First-principles data

Calculations on Rb2IBrF2 in Cmcm with HSE yield a mean interatomic distance between bromine and its 2 nearest neighbouring atoms of 2.680 Å.
Experiment gives bulk Pb0.8Sn0.2S (alloy, Pnma) a band gap of 1.22 eV (295 K, diffuse reflectance). Calculations on a (100)-oriented surface of lead tin sulfide Pb4SnS5 in I4/m (t_film = 9.3 Å) with HSE (remark: doubtful: the cells may differ in a second way, such as a distortion that only some of them made, so their differences needn't come from the stated change) yield a theoretical energy gap of 1.60 eV.
With HSEsol, we obtain for the (010) AgHgSI surface in P212121 (t_film = 11.3 Å) a theoretical Eg^dir of 2.695 eV.
Calculations on Ti2Pd2AlSb in I-42d with GGA-PBEsol yield a theoretical energy gap of 0.61 eV.
With HSE, we obtain for Mo4Al3SiGe4 in Imm2 (remark: doubtful: it includes the strain energy of another functional's geometry) an E_form of -0.25 eV/atom.
Calculations on the (010) surface of Nb2IrPdSi2 in Pmc21 (22.0 Å film) with HSE yield a work function of 4.49 eV.
With HSE, we obtain for the (100) surface of Cs2VF4 in I4/mmm (10.6 Å film) (remark: not the ground state) a highest spin magnetic moment among all atomic sites of 2.452 μ_B.
With PET-OMAD-S (machine-learned potential), we obtain for CdHg2Zn2Te5 in I-4m2 an E_form of -0.28 eV/atom.